Computed values

At the rev-vdW-DF2 level, VInPb₂O₆ (Pmm2) shows a hole eff. mass (directional harmonic avg.) of 0.667 m₀.

At the PBE+D3(BJ) level, Bi2Sb2Se3Te3 (Cm) (-1% uniaxial strain along [010]) shows a strain energy Es of 0.526 meV per atom and a σ_uniaxial (tensile > 0) of -0.559 GPa.

According to PBEsol, LaBiTi2O6 (P4/mmm) has a ΔEf of -2.7 eV atom⁻¹.

At the PBEsol level, NiPt₃Si₄ (Pm) shows a volume per atom of 14 Å³/atom.

According to r2SCAN, TiCs₄GeCl₁₂ (R-3m) has a static dielectric constant κ of 6.

At the HSE06@PBE level, AlRbO₂ (Fd-3m) shows a calculated Eg of 5.1 eV.

According to HSE06, GaLaO₃ (Imma) (+0.75% uniaxial strain along [001]) has a calculated lowest direct band-gap energy E_dir of 4.966 eV. Experimentally, unstrained GaLaO3 (Pnma) has a band gap of 4.4 eV.

According to SevenNet-l3i5+D3(BJ) (machine-learned potential), GaCu₂ScO₄ (C2/m) has a volume per atom of 12 Å³/atom.

At the GFN1-xTB (tight binding) level, Co3NiSi8 (C2/m) (+3% biaxial strain in the (100) plane) shows a strain energy Es of 16.80 meV per atom and a direction-averaged in-plane stress σip (positive for tension) of 6.077 GPa.

At the MACE-MPA-0 (machine-learned potential) level, Ni₃Co₃Fe₂ (P4mm) shows an elastic modulus C44 of 119.0 GPa.

According to PBE, Cr₂PrSb (I4₁/amd) has a volume per atom of 23 Å³/atom.

At the PET-OMAD-S (machine-learned potential) level, Ru₂LaP₂ (I4/mmm) shows a volume per atom of 17 Å³/atom.